revPBE gives the (11-20) surface of LiInAsCl (R3m) (8.4 Å film) an ionization potential (IP) of 4.9 eV.
r2SCAN+D3(BJ) gives Li₂CO₃ (lithium carbonate) (#12) (remark: doubtful: it includes the strain energy of another functional's geometry) a formation enthalpy of -1.9 eV/atom. Experimentally, Li2CO3 (C2/c) has a formation enthalpy of -1215.9 kJ/mol (298 K).
DFT (PBEsol) predicts that Ta₂NbC₃ (#139) has a N(E) within ~0.2 eV of EF of 0.288 states/eV per atom.
r2SCAN+D3(BJ) predicts that a phosphorus-for-selenium substitution (PSe) (next to 3 W) in TaWS₃Se (#156) (1 in 6) has a N(E) within ~0.4 eV of EF of 0.416 states/eV per atom.
r2SCAN meta-GGA gives a (111) surface slab of CeSn₃ (about 8 Å thick, with Y for the outermost Ce) a N(E) within ~0.2 eV of EF of 0.696 states/eV per atom, a spin polarization near EF of 55.57 % and a maximum spin magnetic moment on a single atom of 0.975 μB.
DFT (PBEsol) gives a gallium-for-silicon substitution (GaSi) in ordered TiSi₀.₅Ge₀.₅ (#47) (25% Ga) a unit cell dimension a of 3.689 angstrom, a lattice parameter b of 3.788 angstrom, a unit cell dimension c of 4.269 angstrom, an average of the 12 shortest interatomic distances from the doping site of 2.780 angstrom and a volumetric strain based on volume per atom of 0.441 %.
BLYP predicts that a neutral In vacancy (site 1 of 6) in In3As2Sb (P1) (24-atom cell, from the pure elements) (remark: doubtful: it includes the strain energy of another functional's geometry) has an E_f of 1.3 eV.
DFT (PBE) gives O substituting for N in TaNbCN (R3m) (25% O) a N(E) within ~0.4 eV of EF of 0.317 states/eV per atom.
r2SCAN meta-GGA predicts that Co₂Cu (#164) has a N(E) within ~0.4 eV of EF of 0.657 states/eV per atom, a spin polarization near EF of -59.34 % and a maximum spin magnetic moment on a single atom of 1.898 μB.
PBE+D4 predicts that a (112̄0) surface slab of SrLa (about 12 Å thick, with Ca for the outermost Sr) has an E_vac − EF of 2.8 eV.
HSE06@PBE predicts that the (110) surface plane of CsKSnCl₆ (#216) (7.4 Å film) has a computed direct gap Eg,dir of 4.074 eV.
vdW-DF-cx predicts that the (110) surface plane of Al (aluminum) (11.4 Å film) has an E_vac − EF of 4.0 eV. As measured, the (110) surface of Al (Fm-3m) has a work function of 4.28 eV (fcc, (110) face).
r2SCAN meta-GGA predicts that In2Ga3Sb5 (C2) has a unit cell dimension a of 14.03 angstrom, a lattice parameter b of 6.311 angstrom and a unit cell dimension c of 9.926 angstrom.
r2SCAN+D4 gives a 2D slab of rhombohedral indium zinc sulfide (#160) (1 layer) a formation enthalpy of -0.8 eV/atom.
LAK gives the (110) surface plane of NaC (sodium carbide) (#142) (11.9 Å film) a computed direct gap Eg,dir of 3.502 eV.
SevenNet-l3i5+D3(BJ) (machine-learned potential) predicts that Ge2SiP3 (Cm) has a volume per atom of 20 Å3/atom.